DFT results

According to DFT-PBEsol, NbCu2 (P6422) (at 4.5 GPa) has a density of electronic states g(E) within roughly 0.2 eV on either side of the Fermi level of 0.654 states/eV per atom.
At the DFT-PBEsol level, B₂Mn (#191) (remark: not the ground state) shows a density of electronic states g(E) within roughly 0.2 eV on either side of the Fermi level of 0.317 states/eV per atom, an average band velocity magnitude at EF of 4.927 10⁵ m/s, a degree of spin polarisation around EF of -2.06 % and a maximum site-projected spin moment of 1.666 μB. In experiments on it, the ordered moment is 2.6 μB (powder, for Mn, neutron diffraction).
According to DFT-PBEsol, MoB (I41/amd) (+2% uniaxial strain along [110], other dimensions held) has a density of electronic states g(E) within roughly 0.2 eV on either side of the Fermi level of 0.345 states/eV per atom, an elastic strain energy of 7.722 meV per atom and a uniaxial stress (+ tensile, − compressive) of 11.98 GPa.
At the DFT-PBEsol level, C₃Ti₅W (#8) shows a density of electronic states g(E) within roughly 0.2 eV on either side of the Fermi level of 0.608 states/eV per atom.
At the DFT-PBEsol level, MnZn₃ (#221) (remark: not the ground state) shows a density of electronic states g(E) within roughly 0.2 eV on either side of the Fermi level of 0.554 states/eV per atom, an average band velocity magnitude at EF of 4.770 10⁵ m/s, a degree of spin polarisation around EF of -15.94 % and a maximum site-projected spin moment of 2.630 μB. When MnZn3 (α) is measured, the ordered moment is 2.5 μB (for Mn, neutron diffraction).
According to DFT-PBE, N₂VW (#25) (uniaxially strained by -2.4% along [001]) has a density of electronic states g(E) within roughly 0.2 eV on either side of the Fermi level of 0.480 states/eV per atom, an average band velocity magnitude at EF of 3.956 10⁵ m/s, an elastic strain energy of 10.47 meV per atom and a uniaxial stress (+ tensile, − compressive) of -14.60 GPa.
According to rev-vdW-DF2, ordered Ge₀.₅Sn₀.₅MoTe₃ (#146) has a density of electronic states g(E) within roughly 0.2 eV on either side of the Fermi level of 0.458 states/eV per atom, a degree of spin polarisation around EF of 72.37 % and a maximum site-projected spin moment of 1.884 μB.
According to PBE+D3(BJ), S₄SnZr (#12) (in the TiSnS₄ lattice) has a density of electronic states g(E) within roughly 0.2 eV on either side of the Fermi level of 0.098 states/eV per atom.
At the DFT-PBE level, Al₃Ni₅Zn₂ (#123) ((100) in-plane biaxial strain of +1%) shows a density of electronic states g(E) within roughly 0.2 eV on either side of the Fermi level of 0.500 states/eV per atom, an elastic strain energy of 0.597 meV per atom and a direction-averaged in-plane stress σip (positive for tension) of 1.049 GPa.
According to rSCAN, HfTaSi4 (F222) has a density of electronic states g(E) within roughly 0.2 eV on either side of the Fermi level of 0.206 states/eV per atom.
At the DFT-PBE level, a 2D sheet of ReSSe shows a density of electronic states g(E) within roughly 0.2 eV on either side of the Fermi level of 0.270 states/eV per atom.
At the DFT-PBE level, Ba₂O₆PbSn (#123) (remark: doubtful) shows a density of electronic states g(E) within roughly 0.2 eV on either side of the Fermi level of 0.075 states/eV per atom.
According to DFT-PBE, CGe₂Sn₃ (#119) ((001) in-plane biaxial strain of +0.75%) has a density of electronic states g(E) within roughly 0.2 eV on either side of the Fermi level of 0.180 states/eV per atom, an elastic strain energy of 0.780 meV per atom and a direction-averaged in-plane stress σip (positive for tension) of 0.710 GPa.
At the DFT (r2SCAN) level, CsAgF3 (I4/mcm) (-1.2% biaxial strain in the (100) plane) shows a density of electronic states g(E) within roughly 0.2 eV on either side of the Fermi level of 0.209 states/eV per atom, an elastic strain energy of 1.830 meV per atom and a direction-averaged in-plane stress σip (positive for tension) of -1.183 GPa.
At the DFT-PBEsol level, cubic perovskite CaMoO3 (Pm-3m) (at 12 GPa) shows a density of electronic states g(E) within roughly 0.2 eV on either side of the Fermi level of 0.321 states/eV per atom.
At the DFT (LDA) level, Al₂CuRu (#123) shows a density of electronic states g(E) within roughly 0.2 eV on either side of the Fermi level of 0.301 states/eV per atom and an average band velocity magnitude at EF of 6.525 10⁵ m/s.
At the DFT-PBE level, Mo₃N₄Ta₃ (#99) (sheared by +6.75% between the [110] and [001] axes) shows a density of electronic states g(E) within roughly 0.2 eV on either side of the Fermi level of 0.330 states/eV per atom, an elastic strain energy of 22.33 meV per atom and a τ of 9.060 GPa.
According to PBE+SOC, C₂NbSi (#160) has a density of electronic states g(E) within roughly 0.2 eV on either side of the Fermi level of 0.467 states/eV per atom and an average band velocity magnitude at EF of 3.327 10⁵ m/s.
According to DFT-PBE, CoSiTi (#189) has a density of electronic states g(E) within roughly 0.2 eV on either side of the Fermi level of 0.723 states/eV per atom.
At the DFT-PBEsol level, CGaGeV (#156) (pressure: 1.5 GPa) shows a density of electronic states g(E) within roughly 0.2 eV on either side of the Fermi level of 0.617 states/eV per atom and a degree of spin polarisation around EF of -20.44 %.
At the PW91 level, GaLi₃ (#225) shows a density of electronic states g(E) within roughly 0.2 eV on either side of the Fermi level of 0.400 states/eV per atom.
At the DFT (r2SCAN) level, IrO₃Ti (#161) (pressure: 5 GPa) shows a density of electronic states g(E) within roughly 0.2 eV on either side of the Fermi level of 0.507 states/eV per atom, a degree of spin polarisation around EF of 97.45 % and a maximum site-projected spin moment of 0.611 μB.
At the DFT (r2SCAN) level, Ge₂Si₂Ti₃V (#47) ((001) in-plane biaxial strain of -0.8%) (remark: doubtful: the average over energy may be far from the value at the Fermi level itself, and can even change the other way) shows a density of electronic states g(E) within roughly 0.2 eV on either side of the Fermi level of 0.585 states/eV per atom.
At the DFT (r2SCAN) level, HfWO4 (Cmmm) (-1.5% biaxial strain in the (001) plane, other dimensions held) shows a density of electronic states g(E) within roughly 0.2 eV on either side of the Fermi level of 0.707 states/eV per atom, an elastic strain energy of 9.477 meV per atom and a direction-averaged in-plane stress σip (positive for tension) of -8.799 GPa.